Formula & Space group & System & Theory & Remark & Result & measured \\
\hline
SbGaSe2Te & R3m & - & r2SCAN+rVV10 & doubtful: it includes the strain energy of another functional's geometry & ΔE$_{f}$ -0.29 eV per atom & - \\
Na$_{4}$TeO$_{5}$ & P$\bar{1}$, No. 2 & +3.6% (001) biaxial strain & DFT-PBEsol & - & unit-cell parameter a 5.912 angstrom; length of lattice vector b 5.946 angstrom; c lattice constant 8.463 angstrom; density ρ 3.811 g/cm3; average distance from each atom to its closest neighbor 2.111 angstrom; d$_{min}$(O–first shell) 1.918 angstrom & Na4TeO5 (P-1): a = 5.563, b = 5.714, c = 8.462 Å (on the paper's own axes) \\
Cu$_{3}$CTe & Pmmm, No. 47 & - & DFT-PBE & - & density ρ 6.996 g/cm3; average distance from each atom to its closest neighbor 2.132 angstrom; unit-cell parameter a 3.100 angstrom; length of lattice vector b 3.859 angstrom; c lattice constant 6.552 angstrom; ⟨d$_{NN}$⟩ (Te site, 6-fold coordination) 2.882 angstrom & - \\
Ir$_{3}$LaGe$_{2}$ & P6/mmm, No. 191 & uniaxial strain ∥ [1$\bar{1}$00]: +3% & AM05 & - & cell volume per atom 17.7 A^3/atom & - \\
ordered BiTe$_{0.5}$Se$_{0.5}$ & P3m1, No. 156 & - & SevenNet-0+D3(BJ) (machine-learned potential) & - & B$_{0}$ 45 GPa & - \\
SnSi$_{5}$ & Imm2, No. 44 & pressure: 2 GPa & PET-MAD-S 1.6 (machine-learned potential) & - & cell volume per atom 21.7 A^3/atom & - \\
CdZnSeTe & Pmm2 & -0.8% biaxial strain in the (100) plane & DFT-PBE & - & longest Zn bond length in the first coordination shell 2.650 angstrom; lattice strain Δd/d$_{0}$ of the (100) planes 0.676 % & - \\
ordered GaTe$_{0.25}$Se$_{0.75}$ & P3m1, No. 156 & -3% (0001) biaxial strain & PBE+D3(BJ) & - & cell volume per atom 24.7 A^3/atom & - \\